Compound & Space group & Theory & Bulk modulus [GPa] & expt. \\
\hline
NRe$_{3}$ & P6$_{3}$/mmc & r2SCAN meta-GGA & 409 & NRe3 (hexagonal, P-6m2): bulk modulus = 395 GPa (powder, experimental bulk modulus from cited work) \\
O$_{31}$Se$_{16}$ & P1 & r2SCAN+rVV10 & 31 & - \\
O$_{7}$Ti$_{5}$ & C2/m & r2SCAN meta-GGA & 211 & - \\
Ge$_{13}$Nd$_{3}$Ru$_{4}$ & Pm$\bar{3}$n & r2SCAN meta-GGA & 117 & - \\
Cs$_{2}$Ge$_{2}$O$_{7}$Si & Cc & r2SCAN+rVV10 & 56 & - \\
SrNd2Co2Si3O12 & I41/acd & r2SCAN+U & 157 & - \\
zinc metal & P6$_{3}$/mmc & r2SCAN+rVV10 & 84 & Zn (hexagonal, P63/mmc): bulk modulus = 70 GPa \\
ZrNi4Cu & F-43m & r2SCAN meta-GGA & 195 & - \\
Cr$_{4}$KP$_{4}$Sr$_{2}$ & I4mm & r2SCAN+rVV10 & 25 & - \\
O$_{14}$ScTa$_{5}$ & C2 & r2SCAN meta-GGA & 165 & - \\
SnSi9 & Imm2 & r2SCAN meta-GGA & 89 & - \\
NiPt$_{2}$Sn$_{6}$ & P4bm & r2SCAN meta-GGA & 104 & - \\
IrReSi$_{2}$ & Fm$\bar{3}$m & r2SCAN meta-GGA & 298 & - \\
Al$_{8}$Re$_{9}$Si$_{10}$ & P4/nmm & r2SCAN meta-GGA & 227 & - \\
TlAlS2 & C2/c & r2SCAN+rVV10 & 40 & - \\
LaRhC2 & P41 & r2SCAN meta-GGA & 150 & - \\
Al$_{11}$H$_{2}$KO$_{18}$ & R$\bar{3}$m & r2SCAN meta-GGA & 131 & - \\
Hf$_{3}$S$_{4}$ & P6$_{3}$/m & r2SCAN meta-GGA & 81 & - \\
Ta2ReFeAl2 & Cmcm & r2SCAN meta-GGA & 205 & - \\
Cs$_{2}$HgS$_{4}$Sn & P2$_{1}$/c & r2SCAN+rVV10 & 15 & - \\
RbY4TaO9 & P21/m & r2SCAN+rVV10 & 126 & - \\
Cu$_{3}$Ga$_{4}$Ge$_{2}$Ni$_{8}$Sn$_{2}$ & P1 & r2SCAN meta-GGA & 146 & - \\
GeK$_{4}$O$_{6}$Sn$_{3}$ & R3 & r2SCAN+rVV10 & 31 & - \\
BiHf$_{4}$O$_{16}$Zr$_{3}$ & P1 & r2SCAN meta-GGA & 189 & - \\
L21 Fe$_{2}$SiZr & - & r2SCAN meta-GGA & 219 & - \\
Al$_{2}$FeIr & Fm$\bar{3}$m & r2SCAN meta-GGA & 186 & - \\
AsBaTc$_{3}$Zr$_{4}$ & P4/nmm & r2SCAN meta-GGA & 42 & - \\
Ge$_{3}$Hf$_{2}$Sb$_{2}$TeZr & P4/nmm & r2SCAN+rVV10 & 105 & - \\
PdIn2O4 & P21/c & r2SCAN+rVV10 & 165 & - \\
GeLi$_{2}$S$_{4}$Zn & Pc & r2SCAN meta-GGA & 45 & - \\
Nd$_{7}$Pt$_{3}$ & P6$_{3}$mc & r2SCAN meta-GGA & 55 & - \\
CdHfO$_{8}$Rb$_{4}$Y$_{2}$ & Cmce & r2SCAN+rVV10 & 94 & - \\